When Pb2YTaF12 [C222] is calculated with DFT (LDA), the formation enthalpy is -3.45 eV/atom. We ran DFT-r2SCAN on Ge2Bi2Te5 [Cm] (+0.75% uniaxial strain along [100]) and found that its unit-cell parameter a is 13.88 angstrom, its b-axis length is 6.172 angstrom, its unit cell dimension c is 9.755 angstrom, its mass per unit volume is 6.601 g/cm³, its mean nearest-neighbour distance is 2.849 angstrom and its shortest bond length from Bi to its first coordination sphere is 2.931 angstrom. In the lab, unstrained Ge2Bi2Te5 (trigonal, P-3m1) shows a density of 7.244 g/cm³ (from X-ray cell). We ran r2SCAN+D3(BJ) on SnGeSi2O8 [P3] (at 2 GPa) (remark: doubtful) and found that its harmonic average of the effective mass of holes over crystal directions is 2.364 mₑ. When Ag2LiScCl6 [Fm-3m] is calculated with DFT-HSE06, the computed band gap Eg is 2.92 eV. We ran DFT-PBE on In [I41/amd] (remark: doubtful) and found that its average Fermi velocity is 12.16 10⁵ m/s. We ran DFT-PBE on wurtzite AlP [#186] (uniaxial [11-20] strain of +2%) and found that its E_strain is 3.092 meV/atom and its uniaxial normal stress (compression negative) is 2.392 GPa. We ran vdW-DF-cx on monoclinic gallium aluminum selenide (GaAlSe3) [#12] (at a pressure of 1 GPa) and found that its computed direct band gap is 0.221 eV. We ran optB88-vdW on orthorhombic hafnium tungsten titanium oxide (Hf2WTiO8) [#35] (uniaxial [001] strain of -1.2%) and found that its density of electronic states g(E) within roughly 0.4 eV on either side of the Fermi level is 0.352 states/eV per atom, its degree of spin polarisation around EF is 54.46 % and its largest on-site spin moment is 1.023 μB. When monoclinic ordered WS0.25Se1.75 [#6] (-1% biaxial strain parallel to (001)) is calculated with PET-OMAD-S+D3(BJ) (machine-learned potential), the V/N is 18.3 Å3/atom. We ran DFT-PBE on hexagonal mercury oxide (HgO) [#186] and found that its V/N is 18.6 Å3/atom. In the lab, HgO (Imm2) shows a volume of 16.13 Å³/atom (diffraction). We ran WC on tetragonal strontium lead ruthenium oxide (SrPbRu2O6) [#121] (+1% biaxial strain parallel to (001)) and found that its computed band gap Eg is 0.00 eV. We ran SCAN on tetragonal intermetallic Cd3Al [#123] (constrained to the Ga3Al lattice) (remark: doubtful) and found that its average Fermi velocity is 11.76 10⁵ m/s. When orthorhombic indium gallium aluminum phosphide (In2GaAl4P7) [#44] (-1% biaxial strain parallel to (001)) is calculated with DFT-PBE, the harmonic average of the effective mass of holes over crystal directions is 0.359 mₑ, the E_strain is 1.649 meV/atom and the average in-plane stress (tensile positive) is -1.180 GPa. We ran DFT-PBE on tetragonal Cu2Li4GeSb [#115] (+3.6% equibiaxial strain in (100), other strain components zero) and found that its mean nearest-neighbour distance is 2.653 angstrom, its shortest bond length from Ge to its first coordination sphere is 2.592 angstrom and its maximum distance from Ge to its first-shell neighbors is 2.688 angstrom. When a sheet of Bi5SbS9 (+1% biaxial strain in its plane) is calculated with DFT-PBE, the computed direct band gap is 1.017 eV. We ran RPBE on tetragonal strontium hafnium tin oxide (Sr3Hf2SnO9) [#123] and found that its harmonic average of the effective mass of holes over crystal directions is 1.387 mₑ.